Simulation summary

When tetragonal Au$_{4}$Al$_{3}$ [I4/mmm, #139] is calculated with PET-OMat-S (machine-learned potential), the volume is 16.9 Å³/atom. When seifertite (SiO$_{2}$) [Pbcn, #60] is calculated with mBEEF, the volume is 7.6 Å³/atom. In the lab, SiO2 (P3221) shows a volume of 13.03 Å³/atom (diffraction). We ran DFT-LDA on hexagonal Pd$_{5}$In [P-6m2, #187] and found that its volume is 15.1 Å³/atom. We ran r²SCAN+rVV10 on monoclinic Ge$_{3}$S$_{5}$Se [Cm, #8] ((001) plane strained biaxially by +1%) and found that its volume is 20.6 Å³/atom. When wurtzite BeS (under 4 GPa pressure) is calculated with DFT-LDA, the volume is 13.4 Å³/atom. We ran mBEEF on ScIn2AlN4 [R3m] and found that its volume is 11.2 Å³/atom. We ran DFT (PBEsol) on tetragonal CuIn$_{4}$AlSe$_{8}$ [P-42m, #111] and found that its volume is 26.6 Å³/atom. When tetragonal YZr$_{2}$N$_{3}$ [I4/mmm, #139] ((001) plane strained biaxially by +1%) is calculated with WC, the volume is 12.8 Å³/atom. When chalcopyrite BeGeN$_{2}$ is calculated with SevenNet-0 (machine-learned potential), the volume is 9.4 Å³/atom. We ran Stillinger-Weber (force field) on rhombohedral Cd$_{6}$ZnTe$_{7}$ [R3m, #160] and found that its volume is 33.1 Å³/atom. We ran DFT (PBEsol) on tetragonal Mg$_{3}$Y$_{2}$Mn [P4/mmm, #123] and found that its volume is 23.4 Å³/atom. We ran DFT (PBEsol) on CaGeTe2 [C2/m] and found that its volume is 28.7 Å³/atom. When rhombohedral Hf$_{2}$W$_{3}$ [R-3m, #166] is calculated with optB88-vdW, the volume is 17.8 Å³/atom. When trigonal Zr$_{2}$SnS$_{5}$Se [P3m1, #156] is calculated with PET-OMAD-S+D3(BJ) (machine-learned potential), the volume is 21.0 Å³/atom. When chalcopyrite AgAlSe$_{2}$ [I-42d, #122] is calculated with DFT-LDA, the volume is 23.4 Å³/atom. Measurements on AgAlSe2 (I-42d) find a volume of 23.83 Å³/atom (diffraction). We ran DFT (PBEsol) on tetragonal Sr$_{2}$MnO$_{2}$Cl$_{2}$ [I4/mmm, #139] and found that its volume is 17.6 Å³/atom.